Compound & Symmetry & System & experiment & Functional & Remark & Result \\
\hline
Ru$_{2}$PdNiSi$_{4}$ & Pm & - & - & MACE-MPA-0 (machine-learned potential) & - & ΔH$_{f}$ -0.55 eV atom⁻¹ \\
HfZrAs$_{3}$Se & P4mm & - & - & PBE & - & cell volume per atom 19.5 Å³/atom \\
MnFeCo$_{6}$ & Fm$\bar{3}$m & using the MnFePd$_{6}$ cell parameters & - & PBE & - & calculated bandgap 0.00 eV \\
CeB$_{3}$C$_{3}$ & R3m & - & - & r²SCAN & doubtful & ΔH$_{f}$ -0.20 eV atom⁻¹ \\
In$_{2}$GeSiO$_{7}$ & Cm & under uniaxial strain of -2% in the [100] direction & - & PET-OMAD-S (machine-learned potential) & - & cell volume per atom 12.4 Å³/atom \\
BiIn2GaSe6 & R3 & +3.6% shear strain between [11-20] and [0001] & - & PBE & - & mean NN distance 2.685 Å; minimum distance from Se to its nearest neighbors 2.617 Å; maximum first-shell bond length around selenium 3.052 Å \\
W$_{2}$Mo$_{2}$S$_{7}$Se & - & nanosheet, +2% in-plane biaxial strain & - & PBEsol & doubtful & conduction band minimum below the vacuum level 4.31 eV \\
B2NP & C2/m & - & - & r²SCAN+rVV10 & - & calculated E$_{g}$ (direct) 1.466 eV \\
NaLiNb$_{2}$O$_{6}$ & R3 & - & - & revPBE & - & directionally averaged hole effective mass (harmonic mean) 2.857 m_0 \\
ScInN2 & I41/amd & - & - & PET-MAD-S 1.6+D3(BJ) (machine-learned potential) & - & ΔH$_{f}$ -1.13 eV atom⁻¹ \\
GeZnSSe & Amm2 & - & - & r²SCAN+rVV10 & - & electronic DOS in a window of about ±0.2 eV centered on the Fermi energy 0.280 states/eV per atom; ⟨v$_{F}$⟩ 4.543 10⁵ m/s \\
gamma′-TaCo$_{3}$ & - & - & - & SCAN & - & electronic DOS in a window of about ±0.2 eV centered on the Fermi energy 0.630 states/eV per atom; ⟨v$_{F}$⟩ 3.229 10⁵ m/s \\
zinc germanium diarsenide & P$\bar{4}$m2 & - & ZnGeAs2 (I-42d): formation enthalpy = -73.2 kJ/mol & PBE & - & ΔH$_{f}$ -0.14 eV atom⁻¹ \\
V2TaTiC4 & P2/c & +0.75% biaxial strain in the (100) plane & - & PBE & - & lattice constant a 5.223 Å; lattice parameter b 6.119 Å; lattice constant c 5.292 Å; density ρ 7.898 g/cc; mean NN distance 2.117 Å; minimum distance from V to its nearest neighbors 2.090 Å \\
Ca3Ni3In & Pnma & - & - & PBE & - & cell volume per atom 21.3 Å³/atom \\
AsPN2F4 & Cm & - & - & PBE+D3(BJ) & - & mean NN distance 1.635 Å; β angle of the conventional unit cell 90.16 deg \\
Pb2AsTaO6 & P4/mmm & at 8 GPa & - & PBE & - & electronic DOS in a window of about ±0.2 eV centered on the Fermi energy 0.071 states/eV per atom \\
1T-tantalum(IV) selenide & - & - & density = 8.569 g/cm³ (1T), a = 3.477, c = 6.272 Å (1T) & PBE+D3(BJ) & - & density ρ 8.928 g/cc; mean NN distance 2.596 Å; lattice constant a 3.441 Å; lattice constant c 6.146 Å; avg. NN distance at the Ta site (6 neighbors) 2.596 Å \\
LiZnN & F-43m & - & density = 4.61 g/cm³ (antifluorite type), a = 4.877 Å (fluorite type) & LDA & - & density ρ 5.199 g/cc; mean NN distance 2.077 Å; lattice constant a 4.796 Å; avg. NN distance at the N site (8 neighbors) 2.077 Å \\
ZrSi2O6 & C222 & -4.5% biaxial strain in the (100) plane, other dimensions held & - & PBEsol & - & conduction-band effective mass 0.67 m_0 \\
Cd$_{6}$ZnSTe$_{6}$ & Cm & biaxially strained by -0.5% in the (100) plane & - & PBEsol & - & conduction-band effective mass 0.06 m_0 \\
Co2Nb2O7 & C2/c & - & - & PBE+U & - & ΔH$_{f}$ -2.38 eV atom⁻¹ \\
cesium hexaiodotellurate(IV) & Fm$\bar{3}$m & under uniaxial strain of +2% in the [111] direction & - & PBEsol & - & direction-averaged optical dielectric constant 5.809; polarization-averaged long-wavelength refractive index 2.410 \\
L12 MnPt$_{3}$ & Pm$\bar{3}$m & - & volume = 14.80 Å³/atom (diffraction) & PBE & - & cell volume per atom 15.1 Å³/atom \\